First-principles data

We ran DFT-HSE06 on beta-MoSi2 in P6222 and found that its volume is 13.2 Å³ per atom. When MoSi2 (I4/mmm) is measured, the volume is 13.42 Å³/atom (diffraction).